Calculated properties

[HSE06 hybrid DFT] ZnN6 (C2), -2.4% biaxial strain in the (001) plane: calculated band gap = 4.79 eV
[BEEF-vdW] NbRh4Al5 (No. 123): calculated band gap = 0.00 eV
[DFT-LDA] A15 Ta3Au (Pm-3n): calculated band gap = 0.00 eV; vs observed: band gap 0 eV (A15, a metal, no gap)
[HSE06 hybrid DFT] eta-Hf3N2 (No. 166), at p = 4.5 GPa: calculated band gap = 0.00 eV
[mTASK] LuInOSe2 (No. 129): calculated band gap = 1.42 eV
[WC] ScGa2AlO6 (No. 148): calculated band gap = 3.83 eV
[M11] BeCd2SSe2 (P3m1): calculated band gap = 5.08 eV
[HSE06 hybrid DFT] CaAl2S4 (No. 111): calculated band gap = 3.59 eV; vs observed: CaAl2S4 (Fddd): band gap 4.63 eV (single crystal, 300 K, optical energy gap)
[HSE06 hybrid DFT] LaMn2SbAs (Cmcm): calculated band gap = 0.00 eV
[HSEsol] LaZrBi (No. 129): calculated band gap = 0.00 eV
[GW (G₀W₀@r2SCAN)] Al3Sb2As (No. 8): calculated band gap = 1.50 eV
[DFT (PBEsol)] YCuIn3 (Fmm2): calculated band gap = 0.00 eV
[r2SCAN+D3(BJ)-ATM] LaRh2B2C (No. 139), using the LaRh2B2N cell parameters: calculated band gap = 0.00 eV
[HSE06 hybrid DFT] rock-salt BaO: calculated band gap = 3.17 eV; vs observed: band gap 3.95 eV
[evGW0@r2SCAN] TiSiC2 (No. 115), -2% strain applied along the [001] axis: calculated band gap = 1.03 eV
[DD-r2SCANH] RbY2InS4 (No. 187): calculated band gap = 2.84 eV
[N12-SX] K2Cd2STe2 (No. 12): calculated band gap = 2.38 eV
[DSH+SOC] CdSe (No. 136): calculated band gap = 2.01 eV; vs observed: CdSe (hexagonal, P63mc): band gap 1.8 eV
[HSE06 hybrid DFT] HfSn3O8 (Pm), on the lattice of HfTi3O8: calculated band gap = 3.92 eV
[r2SCAN meta-GGA] Sr2PtSe (No. 123): calculated band gap = 1.51 eV
[mBEEF] Ga2PSb (No. 156), under uniaxial strain of +1% in the [1-100] direction, other dimensions fixed: calculated band gap = 0.00 eV
[r2SCAN meta-GGA] Sr3SeTe2 (No. 164): calculated band gap = 2.15 eV
[PBEsol+DMFT] La2NiSi3 (No. 25): calculated band gap = 0.00 eV
[HSE06 hybrid DFT] LuTaO4 (No. 88): calculated band gap = 6.04 eV